Simulation summary

GGA-PBE run on CaF2 [P42/mnm], +3.6% biaxial strain in the (001) plane, other dimensions held (remark: without LO-TO splitting) finished: highest zone-center phonon = 368 cm⁻¹; vs measured: unstrained CaF2 (fluorite, Fm-3m): highest zone-centre phonon 320 cm⁻¹ (Raman spectroscopy)
PBE+D3 run on TlNa2AgO2 [I4mm] (remark: without LO-TO splitting) finished: highest zone-center phonon = 503 cm⁻¹
PET-OMat-S (machine-learned potential) run on L12 NiAu3 (remark: without LO-TO splitting) finished: highest zone-center phonon = 160 cm⁻¹
GGA-PBE run on alpha-cristobalite silica (remark: without LO-TO splitting) finished: highest zone-center phonon = 1113 cm⁻¹; vs measured: highest zone-centre phonon 1196 cm⁻¹ (powder, infrared spectroscopy)
SevenNet-0 (machine-learned potential) run on Hf2Nb3N5 [I4/mmm] (remark: without LO-TO splitting) finished: highest zone-center phonon = 586 cm⁻¹
PET-MAD-S 1.6 (machine-learned potential) run on α-GeTe [R3m] (remark: without LO-TO splitting) finished: highest zone-center phonon = 147 cm⁻¹; vs measured: highest zone-centre phonon 122 cm⁻¹ (rhombohedral, A1 mode, Raman)
PET-OMAD-S (machine-learned potential) run on MoGeC2 [P3m1] (remark: without LO-TO splitting) finished: highest zone-center phonon = 705 cm⁻¹
MACE-MPA-0 (machine-learned potential) run on Ba2PSbTe6 [Fm-3m] (remark: without LO-TO splitting) finished: highest zone-center phonon = 198 cm⁻¹
PET-OMAD-S (machine-learned potential) run on ordered SnS0.5Se0.5 [R-3m], (10-10) plane strained biaxially by -3%, remaining dimensions unchanged (remark: without LO-TO splitting) finished: highest zone-center phonon = 189 cm⁻¹
MACE-MPA-0 (machine-learned potential) run on HfRuSi [F-43m], using the HfCoSi cell parameters (remark: without LO-TO splitting) finished: highest zone-center phonon = 325 cm⁻¹
MACE-MPA-0 (machine-learned potential) run on LaSc2BiO6 [R32] (remark: without LO-TO splitting) finished: highest zone-center phonon = 647 cm⁻¹
r²SCAN run on SrZn2P2 [P-3m1], shear strain of +4.5% between the [11-20] and [0001] directions (remark: without LO-TO splitting) finished: highest zone-center phonon = 302 cm⁻¹; vs measured: SrZn2P2 (P-3m1): highest zone-centre phonon 313 cm⁻¹ (film, Raman)
GGA-PBEsol run on GeSiO4 [C2221], +0.5% biaxial strain in the (010) plane (remark: without LO-TO splitting) finished: highest zone-center phonon = 1091 cm⁻¹
DFT-LDA run on Rb2Cs2PI [R-3m] (remark: without LO-TO splitting) finished: highest zone-center phonon = 185 cm⁻¹
MACE-MPA-0 (machine-learned potential) run on Tl3Cu5O4 [C2] (remark: without LO-TO splitting) finished: highest zone-center phonon = 631 cm⁻¹
GGA-PBEsol run on 4H-silicon carbide [P6_3mc], uniaxially strained by +2.4% along [1-100], zero transverse strain (remark: without LO-TO splitting) finished: highest zone-center phonon = 893 cm⁻¹; vs measured: unstrained SiC (3C (zinc blende), F-43m): highest zone-centre phonon 797.5 cm⁻¹ (292 K, FTIR reflectance)
Stillinger-Weber (force field) run on ordered CdS0.5Se0.5 [P3m1] (remark: without LO-TO splitting) finished: highest zone-center phonon = 369 cm⁻¹
r2SCAN+rVV10 run on MoSeTe [P6_3mc] (remark: without LO-TO splitting) finished: highest zone-center phonon = 325 cm⁻¹
PET-MAD-S 1.6 (machine-learned potential) run on ordered AlP0.5Sb0.5 [R3m], -1.6% (0001) biaxial strain (remark: without LO-TO splitting) finished: highest zone-center phonon = 414 cm⁻¹
DFT-LDA run on CdSnSeTe [Pmm2] (remark: without LO-TO splitting) finished: highest zone-center phonon = 138 cm⁻¹
SevenNet-0 (machine-learned potential) run on ordered Sn0.125Ge0.125Si0.75 [P-42m], at 1 GPa (remark: without LO-TO splitting) finished: highest zone-center phonon = 407 cm⁻¹
PBEsol+SOC run on lanthanum hexaboride [Pm-3m] (remark: without LO-TO splitting) finished: highest zone-center phonon = 1287 cm⁻¹; vs measured: highest zone-centre phonon 1262 cm⁻¹ (single crystal, A1g mode, highest of the Raman-active modes, Raman scattering)
DFT-LDA run on MgLi2 [Fd-3m], +1% (001) biaxial strain (remark: without LO-TO splitting) finished: highest zone-center phonon = 538 cm⁻¹
SevenNet-0 (machine-learned potential) run on Cs2LiInBr6 [Fm-3m] (remark: without LO-TO splitting) finished: highest zone-center phonon = 170 cm⁻¹
PET-OMAD-S (machine-learned potential) run on B2NP [R3m], -1.5% biaxial strain in the (0001) plane (remark: without LO-TO splitting) finished: highest zone-center phonon = 999 cm⁻¹
WC run on CaMg2Bi2 [P-3m1], +1% (0001) biaxial strain (remark: without LO-TO splitting) finished: highest zone-center phonon = 231 cm⁻¹
PET-OMat-S (machine-learned potential) run on HfCoPt2Si4 [Pm] (remark: without LO-TO splitting) finished: highest zone-center phonon = 433 cm⁻¹
MACE-MPA-0 (machine-learned potential) run on hcp Cd [P63/mmc], +2% biaxial strain in the (0001) plane, other dimensions held (remark: without LO-TO splitting) finished: highest zone-center phonon = 80 cm⁻¹
GGA-PBE run on ordered Cd0.6Hg0.4Te [R3m] (remark: without LO-TO splitting) finished: highest zone-center phonon = 144 cm⁻¹
PBEsol+D3 run on Mg3PbF8 [Pm-3m] (remark: without LO-TO splitting) finished: highest zone-center phonon = 479 cm⁻¹
PET-MAD-S 1.6 (machine-learned potential) run on Ga2Al2B3As7 [I-4m2] (remark: without LO-TO splitting) finished: highest zone-center phonon = 599 cm⁻¹
MACE-MPA-0 (machine-learned potential) run on TaSbS5 [Cmcm] (remark: without LO-TO splitting) finished: highest zone-center phonon = 413 cm⁻¹